r²SCAN-L gives monoclinic CsRb2Ir3Te6 (Cm, No. 8) (remark: doubtful) an electron effective mass m* of 0.30 m_e.
hybrid DFT (HSE06) gives SrAlGaB2O7 (R3) (+3% biaxial strain in the (0001) plane) (remark: without LO-TO splitting) a highest-frequency Γ mode without LO–TO splitting of 1258 1/cm.
HISS predicts that hexagonal ZrMgSi (P-6m2, No. 187) has a calculated energy gap of 0.00 eV.
SevenNet-0+D3(BJ) (machine-learned potential) predicts that scheelite-type scandium vanadate (I4_1/a, No. 88) (-0.75% (001) biaxial strain) has a mean atomic volume of 10.5 A^3/atom. Measurements on unstrained ScVO4 (I41/amd) find a volume of 11.72 Å³/atom (diffraction).
DFT (PBEsol) gives rhombohedral SrAlInSnO6 (R3, No. 146) (-1% (11-20) biaxial strain) (remark: without LO-TO splitting) a highest-frequency Γ mode without LO–TO splitting of 591 1/cm.
hybrid DFT (HSE06) predicts that tetragonal K2MgGeS4 (I-42m, No. 121) has a calculated Eg^dir of 4.112 eV.
DFT (r2SCAN) predicts that Zn3MoO6 (R3) (-1% biaxial strain in the (0001) plane) has a lattice constant a of 5.131 angstrom, a lattice constant c of 13.98 angstrom, a theoretical density of 6.066 g/cm3, a mean distance to the closest neighbouring atom of 1.893 angstrom, a shortest Mo–neighbor distance in the first coordination shell of 1.817 angstrom and a maximum first-shell bond length around molybdenum of 1.817 angstrom.
r²SCAN+D3(BJ) predicts that orthorhombic antimony triselenide (remark: without LO-TO splitting) has a highest-frequency Γ mode without LO–TO splitting of 232 1/cm. Experiment gives it a highest zone-centre phonon of 213 cm⁻¹ (at 300 K, by Raman spectroscopy, on a single crystal).
DSH predicts that tetragonal ordered PbS0.5Se0.5 (I4_1/amd, No. 141) (at 2 gigapascals) has a calculated energy gap of 0.41 eV. In the lab, PbS0.5Se0.5 (alloy, Fm-3m) at ambient pressure shows a band gap of 0.33 eV (300 K).
DFT (PBEsol) gives monoclinic Sc2InAl2N5 (C2/m, No. 12) (+2% (001) biaxial strain, out-of-plane dimension fixed) (remark: without LO-TO splitting) a highest-frequency Γ mode without LO–TO splitting of 686 1/cm.
hybrid DFT (HSE06) predicts that cubic MgHfAu2 (Fm-3m, No. 225) has a mean atomic volume of 18.3 A^3/atom.
DFT (LDA) gives hexagonal BaAuSi (P6_3/mmc, No. 194) a DOS near EF (about ±0.2 eV) of 0.733 states/eV per atom.